1. LaOs2Si2 in #139: DFT (PBEsol) resistivity at 300 K 17.4 μΩ cm
2. NbSe2Cl2 in #12: r²SCAN+rVV10 calculated Kane energy of the transition across the least direct gap 0.05 eV
3. SbSI in #156: r²SCAN+rVV10 density 5.03 g/cm³, energy above competing phases 92 meV/atom, cohesive energy 2.73 eV/atom [measured: SbSI (phase not stated): density 5.2 g/cm³ (X-ray)]
4. RbInH4 in #88: DFT (r2SCAN) calculated band gap 4.55 eV
5. Nb4NiSi in #124: DFT (r2SCAN) volume 15.9 Å³ per atom
6. La3Lu in #221: r²SCAN+rVV10 density 7.19 g/cm³, energy above competing phases 28 meV/atom, cohesive energy 4.29 eV/atom, states at Fermi level 1.09 per eV per atom
7. InCrO3 in R3c: r²SCAN+U net magnetic moment 0.60 μB per atom
8. Al3B4 in #71: DFT (r2SCAN) formation energy 0.05 eV per atom
9. Pa3Ir3Sb4 in #220, element: Sb: r²SCAN, harmonic lowest optical phonon at Γ (negative if imaginary) by r2SCAN 68 cm⁻¹, highest phonon at Γ without the LO shift by r2SCAN 193 cm⁻¹, lowest phonon among the waves that double the cell (negative if imaginary) by r2SCAN 48 cm⁻¹, most imaginary phonon (negative, or 0 if there is none) by r2SCAN 0 cm⁻¹, top of the phonon spectrum by r2SCAN 193 cm⁻¹, mean phonon frequency by r2SCAN 118 cm⁻¹
10. NaHTe in #11: hybrid DFT (HSE06) calculated least direct gap 3.03 eV
11. Rb2Br3ClF2 in #129: DFT (r2SCAN) volume 29.0 Å³ per atom
12. Te3I2 in #12: DFT (r2SCAN) field gradient Vzz at I 112.72 10²¹ V/m², asymmetry η of the gradient at I 0.01, frequency of ¹²⁷I's highest NQR line 562.6 MHz
13. ThC4 in #12: DFT (r2SCAN) net magnetic moment 0.00 μB per atom
14. InPb in #129: DFT (r2SCAN) resistivity at 300 K of a square wire 8 nm wide in r2SCAN 32.1 μΩ cm
15. Cs2RbSbO3 in #198, temperature: 300: DFT (r2SCAN) lattice thermal conductivity in its best direction at 300 K by the Boltzmann equation in r2SCAN 0.53 W/(m K), mean lattice thermal conductivity with one isotope of each element at 300 K by the Boltzmann equation in r2SCAN 0.53 W/(m K), share of the heat-carrying phonons' scattering that is by four-phonon collisions at 300 K by the Boltzmann equation in r2SCAN 22 %, free path beyond which half of the heat is carried at 300 K by the Boltzmann equation in r2SCAN 13.2 nm
16. YbAlSi in I41md: DFT (r2SCAN) formation energy -0.54 eV per atom
17. CaTi3N4 in #166: PBEsol, at 300 K with vibrations volume at 300 K with vibrations by PBEsol 10.33 Å³ per atom
18. Zr5Rh3H in #193: DFT (r2SCAN) formation energy -0.64 eV per atom
19. Na2BeI4 in #4: r²SCAN+rVV10 density 4.07 g/cm³, energy above competing phases 38 meV/atom, cohesive energy 2.79 eV/atom
20. KReP2 in #194: r²SCAN+rVV10 volume 18.9 Å³ per atom
21. Cu2Te in #191: DFT (r2SCAN) formation energy 0.08 eV per atom [measured: Cu2Te (phase not stated): formation enthalpy -10 kcal/mol (298 K)]
22. Al2O2(C4O4) in #12: r²SCAN+rVV10 formation energy -1.54 eV per atom
23. Hf2Zr2Nb3H in I-4m2: DFT (r2SCAN) net magnetic moment 0.00 μB per atom
24. NbS2Cl2 in #12: vdW-DF-cx volume 21.5 Å³ per atom [measured: volume 21.90 Å³/atom (diffraction)]
25. ZnNi2WO6 in R3: DFT (r2SCAN) formation energy -1.69 eV per atom
26. MgI3(SCN) in #31: derived from perturbation theory for the dielectric response (r²SCAN) birefringence within the layers 0.994
27. Li2TlPb in #225: DFT (r2SCAN) formation energy -0.28 eV per atom
28. Lu2ZrSb2 in #129: DFT (PBEsol) lowest plasma frequency of any direction 0.82 eV, highest plasma frequency of any direction 3.31 eV, root-mean-square Fermi velocity 3.81 10⁵ m/s, resistivity times mean free path 27.3 10⁻¹⁶ Ω m², resistivity times mean free path, along the best axis 18.8 10⁻¹⁶ Ω m², resistivity times mean free path, along the worst axis 261.1 10⁻¹⁶ Ω m²
29. LaRuSi2P in #107: DFT (r2SCAN) net magnetic moment 0.00 μB per atom
30. ZrAsSe in P4/nmm: DFT (r2SCAN) volume 19.9 Å³ per atom
31. LiScAl2 in Fm-3m: DFT (r2SCAN) volume 17.8 Å³ per atom
32. rocksalt AgCl: r²SCAN+rVV10 volume 20.8 Å³ per atom [measured: volume 21.33 Å³/atom (diffraction)]